Cd1 Se2 Te2 Zn3 in Cm, no. 8 | Stillinger-Weber (force field) (remark: without LO-TO splitting) | ω_max(Γ): 305 cm⁻¹
calcium iron platinum silicide (CaFePtSi2) in I-4m2, no. 119 | MACE-MPA-0 (machine-learned potential) (remark: without LO-TO splitting) | ω_max(Γ): 352 cm⁻¹
intermetallic VFeCoGa in F-43m, no. 216, -0.8% isotropic strain within the (001) plane | r2SCAN (remark: without LO-TO splitting) | ω_max(Γ): 259 cm⁻¹
intermetallic Ti6PdAu in Pm-3, no. 200 | PBEsol (remark: without LO-TO splitting) | ω_max(Γ): 297 cm⁻¹
VCo2Zn in Fm-3m | r2SCAN (remark: without LO-TO splitting) | ω_max(Γ): 259 cm⁻¹
intermetallic Ba5In in P4/mmm, no. 123, +2.4% isotropic strain within the (100) plane | HSE06 (remark: without LO-TO splitting) | ω_max(Γ): 76 cm⁻¹
HgNi in Pm-3m, on the lattice of AuNi | PBEsol (remark: without LO-TO splitting) | ω_max(Γ): 223 cm⁻¹
Cl2 O1 Se1 in P21/m, no. 11 | rVV10 (remark: without LO-TO splitting) | ω_max(Γ): 907 cm⁻¹
Al3 As1 P2 in P-4m2, no. 115 | r2SCAN (remark: without LO-TO splitting) | ω_max(Γ): 475 cm⁻¹
trinickel silicide in Pm-3m, no. 221, strained +6.75% in shear between [110] and [001] | r2SCAN (remark: without LO-TO splitting) | ω_max(Γ): 360 cm⁻¹
strontium carbonate in R3m, no. 160, uniaxially strained by +1% along [1-100] | HSE06 (remark: without LO-TO splitting) | ω_max(Γ): 1484 cm⁻¹; vs measured: unstrained SrCO3 (Pnma): highest zone-centre phonon 1546 cm⁻¹ (298 K, Raman spectroscopy)
Hf3N4 in R-3m | r2SCAN (remark: without LO-TO splitting) | ω_max(Γ): 722 cm⁻¹
intermetallic Mg2Zr2Cd in I4/mmm, no. 139 | r2SCAN (remark: without LO-TO splitting) | ω_max(Γ): 263 cm⁻¹
chalcopyrite CuBSe2 | SOGGA11 (remark: without LO-TO splitting) | ω_max(Γ): 592 cm⁻¹
γ-silicon nitride, +2% isotropic strain within the (111) plane | r2SCAN (remark: without LO-TO splitting) | ω_max(Γ): 937 cm⁻¹; vs measured: unstrained Si3N4 (P63/m): highest zone-centre phonon 1047 cm⁻¹ (Raman)
S1 Se1 Tl1 Y1 in P-6m2, no. 187, uniaxially strained by -3.6% along [0001], zero transverse strain | r2SCAN (remark: without LO-TO splitting) | ω_max(Γ): 289 cm⁻¹
C1 N1 Nb1 Zr1 in Pmma, no. 51 | PBEsol (remark: without LO-TO splitting) | ω_max(Γ): 704 cm⁻¹
intermetallic Be5Zn in F-43m, no. 216 | HSE06 (remark: without LO-TO splitting) | ω_max(Γ): 869 cm⁻¹
Ga1 In3 Se2 Te2 in R3m, no. 160, strained +1.5% in shear between [1-100] and [11-20] | r2SCAN+D3(BJ) (remark: without LO-TO splitting) | ω_max(Γ): 244 cm⁻¹
Sc4S3 in R-3m | rVV10 (remark: without LO-TO splitting) | ω_max(Γ): 320 cm⁻¹
beta-nickel monoaluminide | vdW-DF3-opt2 (remark: without LO-TO splitting) | ω_max(Γ): 296 cm⁻¹
indium gallium aluminum phosphide (In2GaAlP4) in Pmm2, no. 25 | PBEsol (remark: without LO-TO splitting) | ω_max(Γ): 422 cm⁻¹
AgCu8 in I4/mmm, +2.4% biaxial strain in the (001) plane, other dimensions held | PET-OMAD-S (machine-learned potential) (remark: without LO-TO splitting) | ω_max(Γ): 227 cm⁻¹
C40 VSi2 in P6222, +2.4% uniaxial strain along [11-20], other dimensions held | r2SCAN (remark: without LO-TO splitting) | ω_max(Γ): 424 cm⁻¹
TiAuGa2 in P4/mmm | MACE-MPA-0 (machine-learned potential) (remark: without LO-TO splitting) | ω_max(Γ): 192 cm⁻¹
cesium hexafluorobromate in R-3m, no. 166, +2.25% isotropic strain within the (11-20) plane | HSE06 (remark: without LO-TO splitting) | ω_max(Γ): 591 cm⁻¹; vs measured: unstrained CsBrF6 (R-3): highest zone-centre phonon 562 cm⁻¹ (powder, Raman)
tin monoxide in P63mc, no. 186 | vdW-DF2 (remark: without LO-TO splitting) | ω_max(Γ): 490 cm⁻¹
Au2 S3 Si1 in Cc, no. 9 | HSE06 (remark: without LO-TO splitting) | ω_max(Γ): 592 cm⁻¹
Be1 H1 Sb1 Sr1 in P3m1, no. 156, uniaxially strained by -3% along [0001] | HSE06 (remark: without LO-TO splitting) | ω_max(Γ): 1540 cm⁻¹
Mg6 Se1 Te5 in R3, no. 146 | PBEsol (remark: without LO-TO splitting) | ω_max(Γ): 276 cm⁻¹
aluminum gallium titanium oxide (AlGa3TiO8) in Cm, no. 8, P = 15 GPa | r2SCAN (remark: without LO-TO splitting) | ω_max(Γ): 883 cm⁻¹
vanadium molybdenum carbide (V4MoC4) in I4/m, no. 87 | r2SCAN (remark: without LO-TO splitting) | ω_max(Γ): 735 cm⁻¹